Formula, Symmetry, Theory, Remark, Result, expt.
Li3Cr5Te8, R-3m, GGA-PBE, -, volume 23 Å³ per atom, -
ThMnPdGe2, I-4m2, r²SCAN, -, computed band gap 0.0 eV, -
RbFe2OF5, I4_1md, r2SCAN+U, -, magnetic moment 0.0 μB per atom, -
YCr2O6, P-31m, r²SCAN, -, largest atomic moment 1.48 μB; magnetisation 0.35 T; size of the spin polarisation at Fermi level 100 %; lead of parallel spins over the best other order 30 meV per magnetic atom, -
LaHf4Zn8, P4/mmm, r²SCAN, -, formation energy -0.3 eV per atom, -
MnCrO4, Cmcm, HSE, -, computed least direct gap 1.23 eV, -
CsZnInF6, Imma, GGA-PBE, -, density 4.33 g/cm³; energy above competing phases -23 meV/atom; cohesive energy 3.78 eV/atom, -
CoZnAl2, P4/mmm, r²SCAN, -, computed band gap 0.0 eV, -
Ag2ZnGeS4, I-42m, HSEsol, -, computed least direct gap 1.68 eV; density 4.79 g/cm³; energy above competing phases 29 meV/atom, band gap 2.5 eV (tetragonal); Ag2ZnGeS4 (tetragonal): density 4.6799 g/cm³ (calculated from X-ray lattice parameters)
LuNiH3, Cmcm, r²SCAN, the magnetic order is undecided, largest atomic moment 0.59 μB; magnetisation 0.20 T; size of the spin polarisation at Fermi level 43 %; lead of parallel spins over the best other order 1 meV per magnetic atom, -
K2TeO4, I4/mmm, r2SCAN+rVV10, -, density 4.36 g/cm³; energy above competing phases -68 meV/atom; cohesive energy 3.86 eV/atom, -
GdCuSn, P6_3mc, r²SCAN, -, largest atomic moment 7.11 μB; magnetisation 0.00 T; size of the spin polarisation at Fermi level 0.0 %; lead of parallel spins over the best other order -12 meV per magnetic atom, "ordered moment 6 μB (polycrystal, for Gd, 4 K, neutron powder diffraction)"